First-principles data

Q: What does a thermal average over PBEsol's bands (fitted to HSE06's, with spin-orbit coupling) give for CuAl$_{3}$P$_{2}$Se$_{2}$ in P$\bar{4}$m2?
A: The hole conductivity effective mass (HSE06 bands) is 1.044 m₀.

Task: estimate the Boltzmann equation in the hybrid HSE06, with In's mass set to 300 result for Zn$_{3}$InGaO$_{6}$ in R3m (temperature: 300, mass of: In, mass: 300.0).
Answer: average κ$_{L}$ at room temperature (HSE06 BTE, one element's mass modified) 19.09 W/m-K, phonon thermal conductivity κ$_{ph}$ in the best heat-conducting direction at room temperature from HSE06 Boltzmann transport, with the mass of one atomic species altered 24.06 W/m-K, smallest eigenvalue of κ$_{lat}$ (HSE06, phonon BTE, T = 300 K, one element's mass altered) 9.16 W/m-K, κ$_{L}$,max/κ$_{L}$,min at room temperature (HSE06 phonon BTE, mass of one element altered) 2.63, mean lattice thermal conductivity κ$_{l}$ at room temperature from HSE06 Boltzmann transport, with all elements monoisotopic and one assigned a different mass 19.77 W/m-K and HSE06-BTE average phonon linewidth normalized by frequency at room temperature with mass substitution on one element 1.28 %

In the lab, InSiTe3 (P-3) shows a thermal conductivity of 0.75 W/(m K) (polycrystal, 95% dense, 295 K, laser flash).
Q: What does Boltzmann equation in r2SCAN+rVV10 give for InSiTe$_{3}$ in R$\bar{3}$ (temperature: 300)?
A: The average lattice thermal conductivity at room temperature from the Boltzmann transport equation with r2SCAN is 1.86 W/m-K, the lattice thermal conductivity along the least conductive direction at room temperature (BTE, r2SCAN) is 0.84 W/m-K, the κ$_{L}$,max/κ$_{L}$,min at room temperature (r2SCAN, BTE) is 2.82, the average relative linewidth ⟨Γ/ω⟩ at room temperature from the r2SCAN phonon Boltzmann equation is 2.21 % and the fraction of the phonon thermal conductivity carried by interband tunneling at room temperature (r2SCAN BTE) is 5.65 %.

Task: estimate the r²SCAN result for calcite-type indium(III) borate (gap: HSE06, wavelength: 589, thickness: 500).
Answer: theoretical E$_{P}$ at the smallest direct gap 2.41 eV

As measured, MgSiO3 (enstatite, Pbca) has a band gap of 8.8 eV (300 K, normal-incidence specular reflectance).
Task: estimate the an optimally tuned hybrid result for high-temperature clinoenstatite (magnesium metasilicate) in C2/c.
Answer: theoretical bandgap energy 8.60 eV

Q: What does r2SCAN+rVV10 give for Ag2SiTe2Se in Cmc21?
A: The D$_{calc}$ is 5.74 g/cc, the energy above the convex hull of competing phases is 69 meV per atom and the cohesive energy of the solid is 3.26 eV per atom.

Q: What does HSE06+D3 give for BiSb$_{3}$Te$_{6}$ in R$\bar{3}$m?
A: The formation energy is -0.16 eV per atom.

Q: What does r²SCAN give for AgMgGaSe$_{3}$ in Cc?
A: The cell volume per atom is 25.3 Å3/atom.

Q: What does r²SCAN give for Lu$_{11}$Sn$_{10}$ in I4/mmm?
A: The average interband ε$_{2}$ from 800 to 2500 nm is 31.4, the spectrally averaged (700–1350 nm) volume-normalised absorption of a small nanosphere in water is 4.7 μm² per μm³ and the spectrally averaged (400–700 nm) volume-normalised absorption of a small nanosphere in water is 13.0 μm² per μm³.

Task: estimate the r²SCAN result for Y$_{4}$AlN$_{3}$ in P6$_{3}$/mmc.
Answer: D$_{calc}$ 5.05 g/cc, energy above the convex hull of competing phases 86 meV per atom, cohesive energy of the solid 5.82 eV per atom and electronic density of states at the Fermi level N(E$_{F}$) 0.25 per eV per atom

Q: What does r2SCAN+U give for double perovskite Ca2MnReO6 in P21/c?
A: The cell volume per atom is 11.9 Å3/atom.

Task: estimate the r²SCAN result for Y2In3 in Fdd2.
Answer: clean-limit λ$_{L}$ (r2SCAN, SOC-corrected where applicable) 81 nm, ξ$_{0}$ (clean limit, r2SCAN + any SOC correction) 886 nm, twice the first moment of the Eliashberg function α²F(ω) 65.7 meV² and α²F-weighted log-average phonon energy from r2SCAN, including any correction for SOC 10.2 meV

Q: What does r2SCAN0 give for Sr$_{2}$Hf$_{7}$O$_{16}$ in R$\bar{3}$?
A: The ε$_{inf}$ is 3.84, the lowest optical phonon frequency at Γ is 100 cm-1 and the max. Gamma-point phonon frequency (incl. LO/TO splitting) is 811 cm-1.

In experiments on GaSb (F-43m), the formation enthalpy is -41.8 kJ/mol, or -0.217 eV/atom (298 K).
Q: What does r2SCAN+rVV10 give for zinc-blende GaSb in F-43m?
A: The formation energy is -0.21 eV per atom.

Task: estimate the r²SCAN result for an ordered Cd$_{0.5}$Zn$_{0.5}$Te(103) slab in I$\bar{4}$2d.
Answer: surface energy σ 0.42 J/m²

Q: What does r²SCAN give for MgFeGe in P4/nmm?
A: The formation energy is -0.17 eV per atom.

Q: What does r2SCAN, for the best-conducting or the mean polarisation give for Ca3Zn4Ge4 in Immm (wavelength: 920, thickness: 10) (remark: above a zero of ε1 at 0.67 eV that is too damped to count)?
A: The lowest plasmon energy ħω_p (highest-conductivity or averaged polarization) is 14.56 eV.

Q: What does TASK give for Y$_{3}$GaS$_{6}$ in R3?
A: The theoretical direct–fundamental bandgap difference (TASK) is 0.22 eV.

Task: estimate the HSE06 result for Sr$_{4}$Zr$_{3}$O$_{10}$ in Pbca.
Answer: cell volume per atom 14.4 Å3/atom

Q: What does r²SCAN give for Al$_{3}$Ge in Pm$\bar{3}$m?
A: The phonon-limited resistivity at room temperature along the most conductive direction (r2SCAN, with any spin-orbit correction) is 6.30 μΩ-cm.

Task: estimate the r2SCAN+rVV10 result for Cu2HgSiTe3Se in Cm.
Answer: phonon thermal conductivity κ$_{ph}$ in the direction where it is highest, from the Boltzmann equation with r2SCAN at room temperature 1.84 W/m-K

Q: What does strained cells' levels (r2SCAN, without spin-orbit coupling) give for MgCd$_{2}$Se$_{2}$S in Cmc2$_{1}$?
A: The hole deformation potential is 1.4 eV.

Q: What does r2SCAN+U give for SrMnSeO$_{6}$ in P312?
A: The D$_{calc}$ is 4.67 g/cc and the energy above the convex hull of competing phases is 81 meV per atom.

Q: What does r²SCAN give for the (001) surface of Sc4Ga2O in I4/mmm?
A: The vacuum work function is 3.37 eV.

Q: What does r2SCAN+rVV10 give for a CsLaCdTe$_{3}$(130) slab in Cmcm?
A: The surface energy σ is 0.36 J/m².

In experiments on As2Se1.5S1.5 (amorphous), the refractive index is 2.62 (at 1550 nm).
Task: estimate the r2SCAN with independent particles and HSE06's gap, at long wavelengths result for ordered As$_{2}$Se$_{1.5}$S$_{1.5}$ in Pmc2$_{1}$.
Answer: static birefringence Δn (IPA) 0.951 and static refractive index in the independent-particle approximation 3.98

Task: estimate the r²SCAN result for YZr$_{3}$Al$_{8}$ in R3m.
Answer: formation energy -0.58 eV per atom

Task: estimate the r²SCAN result for a kesterite Ag$_{2}$ZnSiS$_{4}$(213) slab (remark: perhaps lowered by a distortion).
Answer: surface energy σ 0.53 J/m²

Task: estimate the r2SCAN+rVV10 result for the (110) surface of SnH6S2Cl6 in P213.
Answer: surface energy σ 0.12 J/m²

Task: estimate the r2SCAN+rVV10 result for Sb$_{3}$TeS$_{2}$ in P$\bar{3}$m1.
Answer: bulk elastic modulus 35 GPa

Task: estimate the r²SCAN result for LiMnFeO4 in Imma (remark: without scattering by spins).
Answer: κ$_{ph}$,a (300 K, r2SCAN BTE) 17.07 W/m-K, r2SCAN lattice thermal conductivity κ$_{L}$ in the b direction at room temperature from the phonon Boltzmann equation 13.29 W/m-K, c-axis lattice thermal conductivity at room temperature from the Boltzmann transport equation with r2SCAN 14.06 W/m-K, κ$_{L}$ (avg., isotopically pure, 300 K, r2SCAN-BTE) 14.89 W/m-K and phonon thermal conductivity κ$_{ph}$ in the direction where it is highest, from the Boltzmann equation with r2SCAN at room temperature 17.07 W/m-K

Q: What does r2SCAN+rVV10 give for an Ag$_{2}$CdSnSe$_{3}$S(11$\bar{2}$) slab in Cm?
A: The surface energy σ is 0.48 J/m².